crystal	space group	system	observed	method	remark	result
Nd₅Pd₂Bi	I4/mcm, No. 140	-	-	DFT-r2SCAN	4f moments left out	magnetic moment per atom 0.00 μ_B/atom
AgZn2GaO4	I-42m	-	-	DFT-HSE06	-	theoretical E_g (direct) 1.94 eV; bandgap calculated with spin–orbit coupling (SOC) 1.60 eV
LaGe	Pnma	(210) surface	-	DFT-r2SCAN	-	γ_surf 0.81 J m-2
Zn₄TeSe₂S (001)	I4̄2m, No. 121	-	-	DFT-r2SCAN	-	γ_surf 0.56 J m-2
SrYF₅	C2/c, No. 15	-	-	r2SCAN+U, at the ground state's structure	-	predicted Ce³⁺ 5d level position below the host CBM 1.68 eV
AgTa₂Te₄	Pm, No. 6	-	-	DFT-r2SCAN	-	energy cost of the most favourable interchange of two atoms of different species 2.31 eV
Ga4Al2O9	P-3c1	-	-	DFT-r2SCAN	-	calculated density 5.70 g/cm^3; energy relative to competing phases 20 meV per atom; crystal binding energy relative to isolated atoms 5.41 eV/atom
AgCd8Sb15	C2	(021) surface	-	r2SCAN+rVV10	-	γ_surf 0.43 J m-2
Ca4SnS5	I4/mmm	-	-	r2SCAN+rVV10	-	mean atomic volume 23.2 Å^3/atom
Ti4WC5	R-3m	-	-	DFT-r2SCAN	-	surface energy of the easiest face's energetically favored termination at the upper limit of the C chemical potential 1.62 J m-2; work function Φ for the most stable facet and termination at the C-rich limit 4.07 eV
BaCu₄As₂ (112̄0)	R3̄m, No. 166	-	-	DFT-r2SCAN	-	γ_surf 0.69 J m-2
Gd₂SCl₄	C2/c, No. 15	-	-	DFT-r2SCAN	the magnetic order is undecided	maximum atomic magnetic moment μ_max 6.97 μB; net magnetization 0.00 T; energy of the lowest non-ferromagnetic order relative to the ferromagnetic state -1 meV per magnetic atom
PrAuZn	Pnma, No. 62	-	-	r2SCAN+rVV10	-	bulk modulus K 85 GPa
Sc5Cd4	P63/mcm	-	-	DFT-r2SCAN	-	magnetic moment per atom 0.00 μ_B/atom
TiAuGa₂ (111)	P4/mmm, No. 123	-	-	DFT-r2SCAN	-	γ_surf 1.26 J m-2
BaAuO₂	C2/m, No. 12	-	-	DFT-r2SCAN	-	high-frequency dielectric constant ε_∞ (r2SCAN) 5.43
PrGeBi	Cmcm, No. 63	-	-	r2SCAN+rVV10, at 300 K with vibrations	-	r2SCAN volume at 300 K including vibrational effects 27.71 Å^3/atom
Tl2Te3O7	P-1	-	-	DFT-r2SCAN	-	self-trapped hole level depth 1.59 eV; self-trapping energy of the hole polaron 0.59 eV; depth of the self-trapped hole level on O 0.00 eV
Sr₂PoTe	P4/nmm, No. 129	-	-	DFT-r2SCAN	-	calculated density 5.45 g/cm^3; energy relative to competing phases 3 meV per atom; crystal binding energy relative to isolated atoms 3.91 eV/atom
Co₃Si	P6₃/mmc, No. 194	nonmagnetic calculation	-	DFT-r2SCAN	-	calculated density 8.40 g/cm^3; crystal binding energy relative to isolated atoms 4.79 eV/atom; density of states at the Fermi level 0.964 per eV per atom
monoclinic GeAs	-	-	band gap 0.8 eV (monoclinic layered, single crystal, 77 K, scanning tunnelling spectroscopy)	DFT-HSE06	-	theoretical VBM–CBM gap 0.95 eV
TaCoSi	Pnma, No. 62	-	-	DFT-r2SCAN	-	calculated density 11.40 g/cm^3; energy relative to competing phases -119 meV per atom; crystal binding energy relative to isolated atoms 6.43 eV/atom; density of states at the Fermi level 0.22 per eV per atom
Pd₇Ag₂ (0001)	P3̄1m, No. 162	-	-	RPBE	-	E_ads(H) from RPBE -0.53 eV
SrCuSeF	P4/nmm, No. 129	-	SrCuSeF (P4/nmm): optical gap 2.8 eV (at an unstated temperature, by optical transmission, on a film)	DFT-HSE06	-	theoretical VBM–CBM gap 2.49 eV